Simulation summary

When Sc<sub>4</sub>As<sub>3</sub>S (Cmmm, orthorhombic) is calculated with HSE06 (remark: without LO-TO splitting), the highest optical phonon frequency at Γ is 294 cm^-1. We ran PET-OMat-S (machine-learned potential) on Rh<sub>3</sub>Cu<sub>6</sub>InSn<sub>2</sub> (C2/m, monoclinic) (applied [010]–[100] shear of +4.5%) (remark: without LO-TO splitting) and found that its highest optical phonon frequency at Γ is 234 cm^-1. We ran r2SCAN on In<sub>2</sub>Ga<sub>2</sub>P<sub>3</sub>Sb (R3m, rhombohedral) (remark: without LO-TO splitting) and found that its highest optical phonon frequency at Γ is 358 cm^-1. We ran MACE-MPA-0 (machine-learned potential) on Zn2VO4 (C2/m) (remark: without LO-TO splitting) and found that its highest optical phonon frequency at Γ is 649 cm^-1. When Cu4SnSiS6 (Cm) is calculated with PBEsol (remark: without LO-TO splitting), the highest optical phonon frequency at Γ is 512 cm^-1. When B31 NiSi (+2% isotropic strain within the (100) plane) is calculated with r2SCAN (remark: without LO-TO splitting), the highest optical phonon frequency at Γ is 397 cm^-1. Experimentally, NiSi (Pnma) has a highest zone-centre phonon of 398 cm⁻¹ (film, Raman scattering at room temperature). We ran r2SCAN on B3 BeSe (-1.2% isotropic strain within the (111) plane) (remark: without LO-TO splitting) and found that its highest optical phonon frequency at Γ is 511 cm^-1. Experiment gives BeSe (F-43m) a highest zone-centre phonon of 501 cm⁻¹ (film, Raman scattering). We ran PET-OMat-S (machine-learned potential) on Be<sub>2</sub>Zn<sub>3</sub>CdSe<sub>2</sub>Te<sub>4</sub> (C2, monoclinic) (+2% [100] uniaxial strain, lateral dimensions fixed) (remark: without LO-TO splitting) and found that its highest optical phonon frequency at Γ is 440 cm^-1.